Simulation summary

Calculations on ordered Mg0.25Cd0.25Zn0.5Te (I-4, #82) with DD-r²SCANH with spin-orbit coupling yield a calculated energy gap of 2.35 eV. Calculations on cubic BSb with hybrid DFT (HSE06) yield a calculated energy gap of 1.23 eV. With DFT (r2SCAN), we obtain for AlZr4N3 (P6_3/mmc, #194) a calculated energy gap of 0.00 eV. With DFT (r2SCAN), we obtain for Sm3Ir (Pnma) (remark: 4f levels left out) a calculated energy gap of 0.00 eV. With hybrid DFT (HSE06), we obtain for lacunar spinel GaMo4Se8 a calculated energy gap of 0.90 eV. With r²SCAN+rVV10, we obtain for PtSbP (Pbca, #61) (treated as non-magnetic) a calculated energy gap of 0.51 eV. Calculations on ZnGeTeO6 (P312, #149) with hybrid DFT (HSE06) yield a calculated energy gap of 4.06 eV. With hybrid DFT (HSE06), we obtain for perovskite SmScO3 (remark: 4f levels left out) a calculated energy gap of 6.23 eV. Experimentally, SmScO3 (Pnma) has an optical gap of 5.55 eV (from extrapolating the direct absorption edge, at an unstated temperature, by spectroscopic ellipsometry, on a film). Calculations on Ce5CO4 (I4/m) with hybrid DFT (HSE06) yield a calculated energy gap of 0.00 eV. Calculations on Cu3AsSeS3 (Cm) with hybrid DFT (HSE06) yield a calculated energy gap of 0.91 eV. Calculations on Pd9GaSn2 (I4mm) with MS2 yield a calculated energy gap of 0.00 eV. Calculations on Ba4Nb2WO12 (R-3m, #166) with DFT (r2SCAN) yield a calculated energy gap of 3.16 eV. With r²SCAN+rVV10, we obtain for La4Al2O9 (P2_1/c, #14) a calculated energy gap of 4.67 eV. Calculations on TaZn7Ge8As12P4 (P1) with hybrid DFT (HSE06) yield a calculated energy gap of 0.00 eV. Calculations on ZnS2O6F2 (P-3) with DFT (r2SCAN) yield a calculated energy gap of 5.94 eV. With DFT (PBEsol), we obtain for Cr3Si4 (I4/mmm, #139) a calculated energy gap of 0.00 eV. Calculations on InGeSe (R-3m, #166) with HSE06+D3 yield a calculated energy gap of 0.79 eV. With DD-r²SCANH with spin-orbit coupling, we obtain for Cu2MoO4 (P-1, #2) a calculated energy gap of 1.65 eV. With DFT (r2SCAN), we obtain for Sc3AlC2 (P6_3/mmc, #194) a calculated energy gap of 0.00 eV. Calculations on Cu16MnMo7O32 (P1, #1) with DFT (r2SCAN) yield a calculated energy gap of 0.00 eV. Calculations on HfVO4 (P2/c, #13) with HSEsol yield a calculated energy gap of 2.63 eV. With evGW0, we obtain for RuGa2 (Fddd) a calculated energy gap of 0.66 eV. Experimentally, it has an optical gap of 0.85 eV (298 K). Calculations on ordered In0.75Al0.25N (Pmn2_1, #31) with DD-RSH-CAM with spin-orbit coupling yield a calculated energy gap of 1.82 eV. With hybrid DFT (HSE06), we obtain for Ca3V2O8 (C2/m, #12) a calculated energy gap of 5.09 eV. In the lab, Ca3V2O8 (R3c) shows an optical gap of 3.5 eV (fundamental absorption boundary, optical absorption). Calculations on TlBS2 (R-3m, #166) with G0W0 with spin-orbit coupling yield a calculated energy gap of 2.68 eV. With r²SCANh, we obtain for Y7NiNb8O32 (P1, #1) a calculated energy gap of 1.59 eV. With HSE06+D3, we obtain for Sc16In15SbS48 (P1) a calculated energy gap of 2.47 eV. Calculations on Cu2ZnSiTe2S2 (C2, #5) with hybrid DFT (HSE06) yield a calculated energy gap of 1.80 eV. Calculations on Ba2SrWO6 (C2/m) with hybrid DFT (HSE06) yield a calculated energy gap of 4.35 eV. Calculations on cubic GeTe with hybrid DFT (HSE06) yield a calculated energy gap of 0.48 eV. In experiments on GeTe (R3m), the optical gap is 0.8 eV (crystalline, approximate absorption edge, probably Burstein-shifted above the true gap). Calculations on Ca2RuO4 (Pbca) with hybrid DFT (HSE06) yield a calculated energy gap of 2.02 eV. With hybrid DFT (HSE06), we obtain for Sr2Cu2CoO2S2 (I4/mmm, #139) a calculated energy gap of 2.64 eV.